We ran DFT-PBEsol on monoclinic SrAgO₂ in C2/m (+2.4% uniaxial strain along [001], other dimensions held) (remark: without LO-TO splitting) and found that its highest zone-center phonon frequency is 515 cm⁻¹.
We ran DFT-PBEsol on orthorhombic Mg₃Hf₂TiIr₃Al₃ in Imm2 (+1.5% biaxial strain in the (001) plane, other dimensions held) (remark: doubtful) and found that its mean electronic relative permittivity is 19.71 and its long-wavelength refractive index (mean over directions) is 4.440.
We ran DFT-r2SCAN on monoclinic CsRbH₂Se₂ in Pm and found that its mean electron effective mass is 0.37 electron masses.
When rhombohedral SrLaPSe in R3m is calculated with DFT-r2SCAN, the static dielectric constant is 18.1.
When L10 CoPt is calculated with OFR2, the net magnetic moment is 1.13 μB per atom. Experimentally, it has a net moment of 1.2 μB/atom.
We ran SevenNet-l3i5 (machine-learned potential) on cubic Cr₂Rh in Fd3̄m and found that its shear modulus (Hill average) is 81.68 GPa, its Young's modulus (Hill average) is 219.7 GPa, its elastic constant C11 is 330.7 GPa, its elastic constant C12 is 189.2 GPa, its elastic constant C44 is 89.89 GPa and its Poisson's ratio (Hill average) is 0.345.
We ran DFT-r2SCAN on V2CAl in R-3m (on the lattice of V2CSn) and found that its density of states within about 0.2 eV of the Fermi level is 0.879 states/eV per atom, its mean Fermi velocity is 2.697 10⁵ m/s, its Drude plasma energy (mean over directions) is 3.936 eV, its Drude plasma energy (in the basal plane) is 3.983 eV, its Drude plasma energy (along c) is 3.840 eV and its resistivity times mean free path, ρλ (mean over directions) is 10.56 10⁻¹⁶ Ω m².
When emplectite CuBiS₂ (-2.4% uniaxial strain along [001]) is calculated with DFT-PBEsol, the volume is 21.1 Å³ per atom. In the lab, unstrained CuBiS2 (Pnma) shows a volume of 21.81 Å³/atom (diffraction).
We ran PBEsol+DMFT on B20 ruthenium monosilicide (-3% uniaxial strain along [001]) and found that its largest lasting moment of a d shell in the paramagnet is 0.068 μB and its largest instantaneous moment of a d shell is 1.416 μB.
When WRu2Ge in P4/mmm is calculated with DFT-HSE06, the volume is 13.9 Å³ per atom.
When Ca6Si2SO in C2/m is calculated with DFT (LDA), the hole mass (harmonic mean over directions) is 0.169 m_e, the shear modulus (Hill average) is 25.04 GPa, the Young's modulus (Hill average) is 65.55 GPa, the highest zone-centre vibration of the computed cell is 375.0 cm⁻¹, the Poisson's ratio (Hill average) is 0.309 and the longitudinal speed of sound in a polycrystal is 6.006 km/s.
We ran MACE-MPA-0 (machine-learned potential) on monoclinic CdHg₂In₃Sb₃Te₃ in Cm and found that its bulk modulus is 37 GPa.
When tetragonal Cs₂Rb₂OIBr in I4mm is calculated with r²SCAN+D3(BJ)-ATM, the formation energy is -1.70 eV per atom.
We ran DFT-r2SCAN on monoclinic Y₂Ag₂Sn in P2/m and found that its lattice constant a is 4.525 Å, its lattice constant b is 3.586 Å, its lattice constant c is 7.637 Å, its density is 7.188 g/cm³, its mean distance to the nearest neighbour is 2.905 Å and its mean distance from Ag to its 9 nearest neighbours is 3.009 Å.
We ran TASK on Ba2PI in R3m and found that its calculated band gap is 2.57 eV.
We ran DFT (LDA) on Pd2In3 in P-3m1 and found that its volume is 19.1 Å³ per atom.